Calculated properties

IrPS (P2$_1$3) by the study of doping limits (r2SCAN+rVV10, against HSE06's band edges) => n-type doping limit below the conduction-band bottom -0.14 eV, p-type doping limit above the valence-band top 0.25 eV
V$_4$Ge$_2$C(11-20) (P-62m) by PET-MAD, on structures that it relaxed and DFT didn't (remark: on the VGe side of (11−20), with the saddle 1.18 eV below the gas) => barrier to splitting gaseous H2O by a learned potential, which relaxed the structures 0.00 eV
FePt4 (I4/m) by r2SCAN => formation energy -0.19 eV/atom
beta-tantalum oxynitride by r2SCAN+rVV10 => formation energy -2.24 eV/atom
ZnNa$_2$SiS$_4$ (I-4) by r2SCAN => electronic permittivity by r2SCAN 4.10
Ga$_{32}$O$_{47}$Te (C2) by B3LYP => calculated band gap with spin-orbit coupling 2.68 eV, density 6.26 g/cm³, energy above competing phases 142 meV/atom
double perovskite YSr$_2$SbO$_6$ by HSE06 => calculated least direct gap 5.93 eV, calculated band gap with spin-orbit coupling 5.87 eV
Hf$_5$MgN$_6$ (C2/m) by r2SCAN => density 12.17 g/cm³, energy above competing phases 22 meV/atom, cohesive energy 7.02 eV/atom, states at Fermi level 0.23 per eV per atom
Ba2Ta6O15(TeO3)2 (C2/m) by r2SCAN => volume 14.7 Å³/atom [measured: volume 14.48 Å³/atom (diffraction)]
BiInSe3 (Cmc21) by HSE06 => calculated band gap 1.30 eV [measured: BiInSe3 (alloy, R-3m): band gap 0.85 eV (film, optical)]
CuCd2InS4 (Pmn21) by r2SCAN => electronic permittivity by r2SCAN 6.94
Pd$_{16}$N (Im-3m) by r2SCAN => volume 14.6 Å³/atom
InZn$_2$Sc$_2$(221) (P4/mbm) by r2SCAN => surface energy 1.40 J/m2
PbHfS3 (Pnma) by r2SCAN+rVV10 => density 6.82 g/cm³, energy above competing phases -17 meV/atom, cohesive energy 5.17 eV/atom [measured: density 6.84 g/cm³ (orthorhombic, X-ray density)]
anti-CdCl2-type caesium oxide by r2SCAN+rVV10 => volume 31.9 Å³/atom [measured: volume 33.10 Å³/atom (diffraction)]
akimotoite (magnesium metasilicate), neutral silicon monovacancy by r2SCAN => change of the net moment by a vacancy 0.00 μB
WAl$_{12}$Sr$_7$O$_{24}$Se$_2$ (Cm) by HSE06 => calculated band gap 1.98 eV
LaGaTe2 (Pmc21), (021) surface by r2SCAN => surface energy 0.46 J/m2
Pb3FeSn12Te16 (R3m), (12-32) surface by r2SCAN+rVV10 => surface energy 0.38 J/m2
Pd$_3$S$_4$(211) (Fd-3m) by r2SCAN => work function 5.30 eV
CuNiSb$_2$(11-21) (P-3m1), spin polarisation off by r2SCAN => work function 4.66 eV
tetrapalladium sulfide (Pd$_4$S) (P-42$_1$c), (102) face by r2SCAN => surface energy 1.21 J/m2
Ti$_3$GeO$_8$ (P2/m) by HSEsol => calculated band gap 3.25 eV
BeCaO$_2$ (P3$_1$21) by HSE06 => calculated least direct gap 7.08 eV